Calculated properties

crystal & space group & case & functional & remark & result & lab value \\
\hline
Sn$_7$Co$_2$Ca & I4/mmm, #139 & - & r²SCAN & - & crystal density 7.461 g/cm^3; average nearest-neighbour interatomic distance 2.770 Å; unit cell dimension a 4.459 Å; c-axis lattice parameter 22.14 Å; avg. NN distance at the Co site (8 neighbors) 2.688 Å & - \\
C$_4$H$_{12}$Br$_6$O$_4$Ta$_2$ & P$\bar{1}$, #2 & - & rVV10 & doubtful & direction-averaged hole mass m$_h$ (harmonic mean) 4.713 m₀ & - \\
ordered PbS$_{0.4}$Se$_{0.4}$Te$_{0.2}$ & C2/m, #12 & - & SCAN+rVV10 & - & computed minimum vertical band gap 0.524 eV & - \\
GaLaO$_3$ & Imma, #74 & - & HSEsol & - & V/N 11.4 Å3/atom & GaLaO3 (Pnma): volume = 11.74 Å³/atom (diffraction) \\
YCo2P2 & P4/nmm & - & PET-OMat-S (machine-learned potential) & - & formation energy from the elements -1.02 eV per atom & - \\
KRbS$_5$ & Cm, #8 & - & GGA-PBEsol & - & formation energy from the elements -0.61 eV per atom & - \\
Li$_3$ClI$_2$ & Imm2, #44 & - & PET-MAD-S 1.6 (machine-learned potential) & - & bulk modulus B 19 GPa & - \\
ordered HgSe$_{0.125}$Te$_{0.875}$ & Pmm2, #25 & ε$_{biax}$ = +1.2% in the (001) plane & r²SCAN & - & elastic strain energy 0.934 meV atom⁻¹; mean biaxial stress (tension positive) 0.386 GPa & - \\
Pt$_3$Rh & Pm$\bar{3}$m, #221 & ε$_{biax}$ = +2.4% in the (001) plane & r²SCAN & - & computed electronic band gap 0.00 eV & - \\
36H-SiC & - & ε$_{biax}$ = +0.5% in the (0001) plane & GGA-PBEsol & - & V/N 10.4 Å3/atom & unstrained SiC (P3m1): volume = 10.33 Å³/atom (diffraction) \\
VTaGe & P$\bar{6}$2m, #189 & - & PET-OMat-S (machine-learned potential) & - & Hill shear modulus 79.26 GPa; VRH-averaged elastic modulus E 209.1 GPa; C11 287.0 GPa; C12 128.9 GPa; C13 165.3 GPa; C33 238.5 GPa & - \\
Zr8Ru3Pd & P4/mmm & - & PET-OMat-S (machine-learned potential) & - & Hill shear modulus 53.28 GPa; VRH-averaged elastic modulus E 140.4 GPa; C11 235.7 GPa; C12 78.27 GPa; C13 92.05 GPa; C33 168.3 GPa & - \\
Y2PtZnO6 & R-3 & - & GGA-PBEsol & - & direction-averaged hole mass m$_h$ (harmonic mean) 1.407 m₀ & - \\
ordered Ag$_2$GeS$_2$Te$_{0.5}$Se$_{0.5}$ & Cm, #8 & ε$_{biax}$ = +1% in the (001) plane & PET-MAD-S 1.6 (machine-learned potential) & - & V/N 24.7 Å3/atom & - \\
γ-AlTi & - & uniaxial ε_[110] = +2.25%, ε$_⊥$ = 0 & r2SCAN+rVV10 & - & density of states N(E) averaged over approximately E$_F$ ± 0.2 eV 0.822 states/eV per atom; Fermi velocity averaged over the Fermi surface 3.989 10⁵ m/s; elastic strain energy 4.677 meV atom⁻¹; axial stress under uniaxial loading (tensile positive) 4.289 GPa & - \\
K$_4$Cs$_2$I$_5$Br & Amm2, #38 & - & GGA-PBEsol & - & effective mass of electrons 0.35 m₀ & - \\